Rb₂AgPS₄ (100) (#2) (film 11.5 angstroms in thickness) was studied in HSEsol, where its calculated band gap equals 3.39 eV. Experiment gives bulk Rb2AgPS4 (P-1) a band gap of 2.6 eV (298 K, diffuse reflectance).
The (100) surface of Zr₂Si (dizirconium silicide) (#139) (film 9.7 angstroms in thickness) was studied in DFT (LDA), where its density of states within about 0.2 eV of the Fermi level equals 0.998 states/eV per atom.
Co3Al (I4/mmm) was studied in DFT-HSE06, where its calculated band gap equals 0.00 eV.
K₄BeP₂ (#166) was studied in PET-MAD-S 1.6 (machine-learned potential), where its volume equals 31.9 Å³/atom. Experimentally, it has a volume of 32.36 Å³/atom (diffraction).
Within DFT-HSE06, C-type lanthanum sesquioxide is found to have a calculated widest gap near the Fermi level of 4.925 eV and a calculated gap between filled and empty levels of 4.925 eV. When La2O3 (C-form, Ia-3) is measured, the optical gap is 5.6 eV (film, onset of strong absorption, UV absorption edge).
HfCoSi (001) (#62) (film 3.5 angstroms in thickness) was studied in SevenNet-0 (machine-learned potential), where its surface energy equals 2.37 J/m2.
Within DFT-HSE06, niobium substituting for titanium (Nb_Ti) in TiRuAl₅ (#123) (substitution level 1/4) is found to have a substitution energy of 0.14 eV.
A neutral carbon vacancy (V_C) (next to 6 Nb) in Nb₃TiC₂Sn₂ (#156) (supercell of 32 atoms) was studied in DFT-r2SCAN, where its mean outward shift of the defect site's first shell of neighbours equals -0.031 Å and its largest shift of a host atom equals 0.047 Å.
Pd₂In₃ (#164) was studied in DFT-PBEsol, where its density of states within about 0.4 eV of the Fermi level equals 0.286 states/eV per atom.
The (100) surface of NbPt6Ni2 (C2/m) (11.0 Å film) was studied in r2SCAN+rVV10, where its surface energy equals 2.32 J/m2.
Within DFT-PBEsol, Mg₂ScSn₃ (100) (#65) (film 6.7 angstroms in thickness) is found to have a work function of 4.06 eV.
Within DFT-PBEsol, Bi substituting for V in a sheet of VPdTe4 (1 in 6) is found to have a lattice constant a of 3.771 Å, a lattice constant b of 6.158 Å, a height between the outermost atoms of 4.138 Å, a mean distance from the doped site to its 6 nearest neighbours of 3.060 Å and a change in area per atom of 3.521 %.
Within DFT (LDA), NbAu₂ (#63) is found to have a density of states within about 0.2 eV of the Fermi level of 0.588 states/eV per atom.
Within DFT-HSE06, LuBiO₄ (010) (#13) (film 10.8 angstroms in thickness) (remark: doubtful: the cells may differ in a second way, such as a distortion that only some of them made, so their differences needn't come from the stated change) is found to have a calculated smallest direct gap of 2.699 eV.
Titanium substituting for indium (Ti_In) (next to 3 As and 1 P) in In₄Ga₂PAs₅ (#5) (substitution level 1/12) was studied in DFT-PBEsol (remark: doubtful: the moment doesn't fit the electron count, so bands are partly filled on this k-mesh), where its net spin moment of the cell equals 0.833 μB and its largest spin moment on one atom equals 0.591 μB.
NbRh (#51) was studied in r2SCAN+rVV10, where its density of states within about 0.4 eV of the Fermi level equals 0.850 states/eV per atom.